First-principles data

tetragonal Er₂RhIr (No. 123), element: H / DFT (r2SCAN) (remark: 4f levels left out) / mean binding energy of hydrogen atoms occupying interstitial voids 0.38 eV atom⁻¹ / volumetric strain ΔV/V_0 due to filling with H 4.5 % / number of H atoms inserted per formula unit 1 / energy of the H-filled structure relative to competing phases 39 meV/atom / volume increment on hydrogen uptake, ΔV/N_H 3.4 Å^3
CrN (P63/mmc) / DFT (r2SCAN) / E_form -0.84 eV atom⁻¹ [measured: CrN (Fm-3m): formation enthalpy = -29 kcal/mol (298 K)]
monoclinic LiLuW₂O₈ (No. 5) / r2SCANh / theoretical electronic band gap 5.03 eV
orthorhombic CsRbO (No. 62) / DFT (r2SCAN) / ρ 4.96 g/cm^3 / E_hull (compound itself excluded from the hull) 37 meV/atom / cohesive energy E_c 2.47 eV atom⁻¹
rhombohedral BaCO₃ (barium carbonate) (No. 160) / DD-r2SCANH with spin-orbit coupling / excess of the smallest direct bandgap over the fundamental bandgap at the DD-r2SCANH level 0.18 eV
rhombohedral LuPtI (No. 166) / hybrid DFT (HSE06) / theoretical smallest direct gap 0.95 eV
monoclinic CsTi₂Cl₇ (No. 13) / DFT (r2SCAN) / average volume per atom 26.8 Å3/atom [measured: volume = 26.16 Å³/atom (diffraction)]
layered perovskite potassium tetrafluoromanganate(II) / hybrid DFT (HSE06) / largest atom-resolved magnetic moment 4.24 μ_B / saturation magnetization 0.00 T / min(E_non-FM) − E_FM -25 meV per magnetic atom [measured: ordered moment = 4.54 μB (K2NiF4 type, single crystal, for Mn, 4.2 K, neutron scattering)]
monoclinic Cu₂Co₂SnS₅ (No. 5) / DFT (r2SCAN) / magnetic moment per atom 0.00 μB/atom
NaMn3ZnAs3 (R-3m) / DFT (r2SCAN) / average volume per atom 19.4 Å3/atom
monoclinic Mg(BF₄)₂ (magnesium tetrafluoroborate) (No. 12) / DD-r2SCANH / excess of the smallest direct bandgap over the fundamental bandgap at the DD-r2SCANH level 0.12 eV
monoclinic Tl₂PdI₄ (No. 14) / hybrid DFT (HSE06) / theoretical smallest direct gap 1.69 eV